Computed values

r²SCAN predicts that Cr₄CoRh (F-43m) has a formation energy of 0.35 eV atom⁻¹.
DFT-LDA predicts that InAl₃P₃Sb (Pmm2) (-1% uniaxial strain along [001]) has a calculated E_gap of 0.87 eV.
MACE-MPA-0 (machine-learned potential) gives Ti₃N (P6₃22) a cell volume per atom of 13.9 Å^3/atom.
GGA-PBEsol gives Hf2MnCo3 (P63/mmc) (remark: not the ground state) an electronic DOS in a window of about ±0.4 eV centered on the Fermi energy of 1.187 states/eV per atom, a spin polarization near the Fermi level of 1.10 % and a highest spin moment of any atom of 0.554 μB.
PET-OMAD-S+D3(BJ) (machine-learned potential) predicts that C₁₀H₁₈Br₂N₄S₂Sn (P-1) (at 6 GPa) has a lowest zone-center optical phonon frequency (negative if imaginary) of 77.30 cm-1.
PBEsol+SOC predicts that NpFe₂Si₂ (I4/mmm) (+4.5% biaxial strain in the (001) plane) (remark: doubtful) has a total magnetic moment per atom of 0.00 μB per atom.
LAK gives OsRuFe₂P₄ (Pm) an electronic DOS in a window of about ±0.2 eV centered on the Fermi energy of 0.269 states/eV per atom, a spin polarization near the Fermi level of 0.89 % and a highest spin moment of any atom of 0.703 μB.
PET-MAD-S 1.6 (machine-learned potential) gives In₄P₂BiSb (Pm) (Pm order with 50% unlike pairs) a configurational energy (Pmm2 ordering taken as zero) of 0.496 meV/atom.
PET-OMat-S (machine-learned potential) gives Pt₂CoAl₃ (P4/mmm) a formation energy of -0.82 eV atom⁻¹.
rev-vdW-DF2 predicts that Hf₂TeSH₂Br₂ (Pm) has a cell volume per atom of 19.5 Å^3/atom.
GAM predicts that Ga₄N₂PAs (P3m1) (P3m1 order with 30% unlike pairs) has an electronic DOS in a window of about ±0.4 eV centered on the Fermi energy of 0.067 states/eV per atom.
PET-MAD-S 1.6 (machine-learned potential) predicts that Mg2AgAlS4 (Ama2) has a polycrystalline shear modulus in the Voigt-Reuss-Hill approximation of 20.31 GPa, a Young's modulus (Voigt–Reuss–Hill average) of 55.02 GPa, a maximum zone-centre vibrational frequency of the computational cell of 471.8 cm-1, a configurational energy (I-42m ordering taken as zero) of 32.99 meV/atom, a polycrystalline Poisson's ratio ν (Hill average) of 0.355 and a polycrystalline longitudinal sound velocity of 5.540 km/s.
GGA-PBEsol gives rock-salt InN (Fm-3m) a cell volume per atom of 12.6 Å^3/atom. In experiments on InN (P63mc), the volume is 15.39 Å³/atom (diffraction).
PET-OMat-S (machine-learned potential) predicts that Mn₅Ga₂Pb (I-4m2) (remark: not the ground state) has a polycrystalline shear modulus in the Voigt-Reuss-Hill approximation of 52.36 GPa, a Young's modulus (Voigt–Reuss–Hill average) of 125.6 GPa, a maximum zone-centre vibrational frequency of the computational cell of 245.2 cm-1, a polycrystalline Poisson's ratio ν (Hill average) of 0.200, a polycrystalline longitudinal sound velocity of 3.965 km/s and a transverse sound velocity v_t of the polycrystalline aggregate of 2.429 km/s.
TM gives Ba2MgWO6 (P4/mmm) (P4/mmm order with 33% unlike pairs) a cell volume per atom of 13.5 Å^3/atom. Experiment gives Ba2MgWO6 (Fm-3m) a volume of 13.32 Å³/atom (diffraction).
r²SCAN predicts that CaSeO3 (P21/c) (+0.75% biaxial strain in the (010) plane) has an electron effective mass m* of 1.33 m_0.